Heusler Mn2VGa (Fm-3m) by rev-vdW-DF2 -> lattice constant a 5.775 Å; vs measured: a = 6.095 Å (diffraction)
kotoite (Mg3(BO3)2) by r2SCAN (remark: of the electrons alone, at long wavelengths) -> refractive index 1.65, birefringence 0.0178; vs measured: refractive index 1.6537 (orthorhombic, at 589 nm, middle principal value)
α-CsCl (Pm-3m) by B3LYP -> electronic permittivity 2.53; vs measured: electronic permittivity 2.62 (optical frequencies)
wurtzite MgTe (P63mc), on the r2SCAN+rVV10 structure by diffusion Monte Carlo -> cohesive energy 3.10 eV per atom; vs measured: MgTe (phase not stated): cohesive energy 2.86 eV per atom (four-coordinate structure)
β-MgMoO4 by r2SCAN -> volume 13.4 Å³/atom; vs measured: volume 13.23 Å³/atom (293 K, diffraction)
rhombohedral perovskite PrAlO3 by vdW-DF3-opt2 -> bulk modulus 197 GPa
rhombohedral NaInO2 (R-3m) by r2SCAN -> cohesive energy 4.17 eV per atom
chalcopyrite AgFeSe2 by vdW-DF-cx (remark: in its own antiferromagnetic order) -> net moment 0.00 μB/atom
wulfenite (PbMoO4) by r2SCAN+rVV10 (remark: without LO-TO splitting) -> top optical phonon 885 cm-1; vs measured: highest zone-centre phonon 876 cm⁻¹ (tetragonal wulfenite, powder, Raman spectroscopy)
orthorhombic InVO4 by PBEsol -> energy of formation -2.10 eV/atom
monoclinic RbBiGeS4 (P21/c) by r2SCAN -> cohesive energy 3.43 eV per atom
Ni2NbAl (Fm-3m) by r2SCAN -> net moment 0.00 μB/atom